[TPSS] BaLa3Pd (Pm-3m): V/N = 40.4 Å³/atom
[DFT-LDA] tungstenite (WS₂) (P6₃/mmc, #194), -0.75% (0001) biaxial strain: V/N = 16.9 Å³/atom; vs experiment: unstrained WS2 (P63/mmc): volume = 17.68 Å³/atom (diffraction)
[rVV10] VSTe (P3m1, #156): V/N = 22.9 Å³/atom
[DFT (PBEsol)] Au₃CuSb₈ (C2/m, #12): aggregate compressional wave velocity V_P = 3.480 km s⁻¹, polycrystalline shear wave velocity = 1.517 km s⁻¹, Debye temperature (elastic) = 174.5 K